Computed values

When CaO (Fm-3m) is measured, the smallest direct gap is 6.88 eV (NaCl structure, 2 K, at X). According to LDA (VWN), burnt lime has a computed smallest valence-to-conduction band gap at the same k-point of 3.860 eV.

When N2 (Pa-3) is measured, the optical gap is 8.5 eV (film, 6 K, VUV absorption). At the r2SCAN+D3(BJ) level, hexagonal elemental nitrogen (P6_3/mmc, No. 194) (at 0.5 GPa) shows a computed smallest valence-to-conduction band gap at the same k-point of 7.589 eV.

According to LDA, rhombohedral NaMgP (R-3m, No. 166) has a computed smallest valence-to-conduction band gap at the same k-point of 1.496 eV.

According to HSE06, rhombohedral Hg2Mg3S2Te3 (R3m, No. 160) has a computed smallest valence-to-conduction band gap at the same k-point of 0.438 eV.

According to evGW@r2SCAN, cubic scandium orthoaluminate (Pm-3m, No. 221) has a computed smallest valence-to-conduction band gap at the same k-point of 5.076 eV.

At the PBEsol+D3(BJ) level, tetragonal In4C2SSe (I-4, No. 82) shows a computed smallest valence-to-conduction band gap at the same k-point of 0.432 eV.

In experiments on BaNb2O6 (C2221), the band gap is 3.84 eV (powder, diffuse reflectance). According to rev-vdW-DF2, BaNb2O6 (P4/mmm) has a computed smallest valence-to-conduction band gap at the same k-point of 1.968 eV.

According to PBE0, BeZnTe2 (P-4m2) has a computed smallest valence-to-conduction band gap at the same k-point of 3.501 eV.

At the HSE06 level, rhombohedral Cd3ZnS2Se2 (R3m, No. 160) shows a computed smallest valence-to-conduction band gap at the same k-point of 1.744 eV.

According to M05-2X, Al3PAs2 (I-4m2) (+2% biaxial strain in the (001) plane, other dimensions held) has a computed smallest valence-to-conduction band gap at the same k-point of 4.480 eV.

According to GGA-PBEsol, orthorhombic FeRu3Ga12 (Amm2, No. 38) (+2.4% biaxial strain in the (001) plane) has a computed smallest valence-to-conduction band gap at the same k-point of 0.433 eV.

At the SCAN+rVV10 level, orthorhombic Cd2STe (Pmn2_1, No. 31) (at 1.5 GPa) shows a computed smallest valence-to-conduction band gap at the same k-point of 0.732 eV.

At the rSCAN level, rhombohedral Zn4S3Te (R3m, No. 160) (-4.5% uniaxial strain along [0001]) shows a computed smallest valence-to-conduction band gap at the same k-point of 0.886 eV.

At the WC level, hexagonal KInO2 (P6_3/mmc, No. 194) (on the lattice of KRhO2) shows a computed smallest valence-to-conduction band gap at the same k-point of 3.103 eV.

According to LDA, tetragonal Ba3Hf2O7 (I4/mmm, No. 139) has a computed smallest valence-to-conduction band gap at the same k-point of 3.677 eV.

According to LDA, tetragonal LiRbNa2S2 (P4mm, No. 99) has a computed smallest valence-to-conduction band gap at the same k-point of 2.106 eV.

At the HSE06+D3(BJ) level, triclinic BiSb3P4Te4 (P1, No. 1) shows a computed smallest valence-to-conduction band gap at the same k-point of 1.006 eV.

At the M06-2X level, cubic BaSrAuBi (F-43m, No. 216) shows a computed smallest valence-to-conduction band gap at the same k-point of 2.918 eV.

At the HSE06+D3(BJ) level, rhombohedral LiGaSSe (R3m, No. 160) shows a computed smallest valence-to-conduction band gap at the same k-point of 1.028 eV.

At the PBE0 level, ellisite (Tl3AsS3) (R3m) (on the lattice of Tl3SbS3) shows a computed smallest valence-to-conduction band gap at the same k-point of 2.572 eV.

According to HSE06, rhombohedral Cd2Pb2SeTe3 (R3m, No. 160) has a computed smallest valence-to-conduction band gap at the same k-point of 1.719 eV and a directional harmonic mean hole mass ⟨1/mh*⟩⁻¹ of 0.714 m₀.

According to r2SCANh, rhombohedral Hg2Zn3Se4Te (R3m, No. 160) (at 8 GPa) has a computed smallest valence-to-conduction band gap at the same k-point of 0.823 eV.

According to B3LYP, orthorhombic InAlPSb (Pmm2, No. 25) has a computed smallest valence-to-conduction band gap at the same k-point of 1.077 eV.

At the r2SCANh level, monoclinic In4Se5S (Cm, No. 8) (-1.2% uniaxial strain along [010]) shows a computed smallest valence-to-conduction band gap at the same k-point of 1.605 eV.

According to HSE06, B3 magnesium monosulfide has a computed smallest valence-to-conduction band gap at the same k-point of 4.524 eV.

According to LDA, rhombohedral Ge2SeTe (R-3m, No. 166) (remark: doubtful: the gap is so narrow that the bands may be crossed or inverted) has a computed smallest valence-to-conduction band gap at the same k-point of 0.122 eV.

At the LDA level, BaSnWO6 (P312) (on the lattice of BaPtWO6) shows a computed smallest valence-to-conduction band gap at the same k-point of 2.605 eV.

When AlN (F-43m) is measured, the smallest direct gap is 5.93 eV (film, spectroscopic ellipsometry). At the QSGW level, AlN (F-43m) shows a computed smallest valence-to-conduction band gap at the same k-point of 6.821 eV.

In experiments on Mg2GeO4 (spinel, Fd-3m), the optical gap is 5.1 eV (film, spectroscopic ellipsometry). At the HSE06 level, orthorhombic magnesium orthogermanate (Imma, No. 74) shows a computed smallest valence-to-conduction band gap at the same k-point of 5.064 eV.

According to TM, 2H delafossite YCuO2 (+0.5% biaxial strain in the (0001) plane) has a computed smallest valence-to-conduction band gap at the same k-point of 2.685 eV.

According to GW (G0W0@r2SCAN), monoclinic Pt2Cl5F3 (Cm, No. 8) has a computed smallest valence-to-conduction band gap at the same k-point of 2.292 eV.

At the HISS level, Ag3SbS2Te2 (C2) shows a computed smallest valence-to-conduction band gap at the same k-point of 1.253 eV.